[r²SCAN] AuNiTe4 (No. 10): lattice constant a = 5.344 Å, length of lattice vector b = 3.999 Å, cell length c = 7.375 Å, D_calc = 8.070 g/cm^3, mean distance to the closest neighbouring atom = 2.630 Å, average distance d_avg from Au to the 6 nearest atoms = 2.880 Å
[r²SCAN] TiWHf2O8 (No. 6): lattice constant a = 4.740 Å, length of lattice vector b = 3.170 Å, cell length c = 9.425 Å
[r²SCAN] TaTi2Si2 (No. 127): lattice constant a = 6.683 Å, cell length c = 3.411 Å, D_calc = 7.257 g/cm^3, mean distance to the closest neighbouring atom = 2.502 Å, minimum nearest-neighbour distance = 2.384 Å
[r²SCAN] ordered Hg0.125Zn0.875Se (No. 6), phosphorus-on-selenium substitution (site 3 of 8), 1 out of 16: lattice constant a = 6.976 Å, length of lattice vector b = 4.027 Å, cell length c = 13.46 Å, mean dopant–neighbour distance over the 4 closest atoms = 2.348 Å, change in average atomic volume = -1.051 %
[r²SCAN] Ti5In2Sb (I4/mmm): lattice constant a = 4.171 Å, cell length c = 16.83 Å, D_calc = 6.699 g/cm^3, mean distance to the closest neighbouring atom = 2.915 Å, minimum nearest-neighbour distance = 2.903 Å
[r²SCAN] CoAu2In2 (P3m1), Li substituting for Au (11-fold site), 1 in 12: lattice constant a = 4.485 Å, cell length c = 5.578 Å, mean dopant–neighbour distance over the 11 closest atoms = 2.847 Å
[HSE06] TlRbS (No. 160): lattice constant a = 4.378 Å, cell length c = 19.05 Å
[r²SCAN] NbTaK2O6 (No. 44): lattice constant a = 5.675 Å, length of lattice vector b = 7.960 Å, cell length c = 5.687 Å
[HSE06] orthorhombic beryllium silicon nitride, chromium-on-silicon substitution, 1 out of 8: lattice constant a = 4.995 Å, length of lattice vector b = 5.753 Å, cell length c = 4.670 Å, mean dopant–neighbour distance over the 4 closest atoms = 1.834 Å, change in average atomic volume = 1.297 %
[r²SCAN] W4C3 (No. 139), silicon-on-carbon substitution (site 2 of 2), 1 out of 15: lattice constant a = 4.367 Å, cell length c = 8.527 Å, mean dopant–neighbour distance over the 6 closest atoms = 2.387 Å, change in average atomic volume = 2.897 %
[r²SCAN] AgCoTi4 (No. 123): lattice constant a = 2.967 Å, cell length c = 10.74 Å, D_calc = 6.292 g/cm^3, mean distance to the closest neighbouring atom = 2.709 Å, minimum nearest-neighbour distance = 2.583 Å
[HSE06] Cu3CsO2 (No. 164), manganese-on-copper substitution, 1 out of 18: lattice constant a = 5.327 Å, cell length c = 5.627 Å, mean dopant–neighbour distance over the 2 closest atoms = 1.870 Å, change in average atomic volume = 1.967 %
[r2SCAN+D3(BJ)] bismuth selenide iodide (No. 11), tin-on-bismuth substitution, dopant: Sn, 25%: lattice constant a = 6.771 Å, length of lattice vector b = 4.195 Å, cell length c = 7.470 Å, mean dopant–neighbour distance over the 3 closest atoms = 2.772 Å, change in average atomic volume = -2.041 %
[r²SCAN] Pb3SSe2 (No. 15): lattice constant a = 7.493 Å, length of lattice vector b = 12.96 Å, cell length c = 7.489 Å
[r²SCAN] WV3Zr2 (No. 166), niobium-on-zirconium substitution, dopant: Nb, 12.5%: lattice constant a = 5.297 Å, cell length c = 12.44 Å, mean dopant–neighbour distance over the 16 closest atoms = 3.070 Å, change in average atomic volume = -1.033 %
[r²SCAN] Sc3Rh7P4 (C2/m): lattice constant a = 14.49 Å, length of lattice vector b = 3.843 Å, cell length c = 8.852 Å
[r2SCAN+D3(BJ)] GaIn7Se5S3 (No. 156), antimony-on-sulfur substitution (site 3 of 3), 1 out of 12: lattice constant a = 3.953 Å, cell length c = 33.16 Å, mean dopant–neighbour distance over the 3 closest atoms = 2.735 Å, change in average atomic volume = 0.961 %
[r²SCAN] Heusler MgNi2In (Fm-3m), Sn substituting for Mg, 1 in 8: lattice constant a = 6.138 Å, mean dopant–neighbour distance over the 8 closest atoms = 2.613 Å, change in average atomic volume = 0.987 %
[r2SCAN+D3(BJ)] ikunolite (Bi4S3), tellurium-on-sulfur substitution (6-fold site), 1 out of 12: lattice constant a = 4.187 Å, cell length c = 40.07 Å, mean dopant–neighbour distance over the 6 closest atoms = 3.122 Å, change in average atomic volume = 1.572 %
[r²SCAN] NiAs-type titanium(II) selenide: lattice constant a = 3.427 Å, cell length c = 6.746 Å; vs experiment: a = 3.566, c = 6.232 Å (NiAs type)
[r²SCAN] TiNi2Sn (Fm-3m), Hf substituting for Ti, 1 in 8: lattice constant a = 6.088 Å, mean dopant–neighbour distance over the 8 closest atoms = 2.680 Å, change in average atomic volume = 1.067 %
[r²SCAN] AlCr6P (No. 200), copper-on-chromium substitution, 1 out of 24: lattice constant a = 4.500 Å, mean dopant–neighbour distance over the 14 closest atoms = 2.629 Å, change in average atomic volume = 0.504 %
[r²SCAN] YH2Cl (P6/mmm): lattice constant a = 3.835 Å, cell length c = 5.263 Å, D_calc = 3.131 g/cm^3, mean distance to the closest neighbouring atom = 2.318 Å, minimum nearest-neighbour distance = 2.214 Å
[r²SCAN] β-MoGe2 (I4/mmm), V substituting for Mo, 1 in 9: lattice constant a = 3.312 Å, cell length c = 8.197 Å, mean dopant–neighbour distance over the 10 closest atoms = 2.690 Å, change in average atomic volume = -0.377 %
[r²SCAN] cubic perovskite OsBaO3: lattice constant a = 4.028 Å; vs experiment: a = 4.026 Å (polycrystal)
[HSE06] RbSbF3Br (No. 2): lattice constant a = 4.586 Å, length of lattice vector b = 7.851 Å, cell length c = 9.026 Å, D_calc = 4.002 g/cm^3, mean distance to the closest neighbouring atom = 2.294 Å, minimum nearest-neighbour distance = 1.950 Å; vs experiment: density 4.23 g/cm³ (triclinic, single crystal, measured density)
[r²SCAN] MAX-phase GaV2C, germanium-on-gallium substitution, 1 out of 8: lattice constant a = 2.925 Å, cell length c = 12.69 Å, mean dopant–neighbour distance over the 12 closest atoms = 2.792 Å, change in average atomic volume = -0.089 %
[r²SCAN] Sb3Te2Se2 (No. 12), sulfur-on-tellurium substitution, dopant: S, 12.5% (remark: doubtful: the cells may differ in a second way, such as a distortion that only some of them made, so their differences needn't come from the stated change): lattice constant a = 14.60 Å, length of lattice vector b = 4.124 Å, cell length c = 7.433 Å, mean dopant–neighbour distance over the 4 closest atoms = 2.903 Å, change in average atomic volume = 0.701 %
[r²SCAN] HfLa3Sb5 (No. 193), calcium-on-lanthanum substitution, 1 out of 12: lattice constant a = 9.640 Å, cell length c = 6.416 Å, mean dopant–neighbour distance over the 9 closest atoms = 3.386 Å, change in average atomic volume = -0.366 %
[r²SCAN] GeSiO4 (I-4), Al substituting for Ge, 1 in 5: lattice constant a = 4.996 Å, cell length c = 7.539 Å, mean dopant–neighbour distance over the 4 closest atoms = 1.735 Å, change in average atomic volume = 2.750 %
[r²SCAN] Co5Ir3 (No. 139): lattice constant a = 5.270 Å, cell length c = 7.207 Å
[HSE06] AuCs2H5 (No. 107): lattice constant a = 6.309 Å, cell length c = 9.457 Å, D_calc = 4.127 g/cm^3, mean distance to the closest neighbouring atom = 2.058 Å, minimum nearest-neighbour distance = 1.636 Å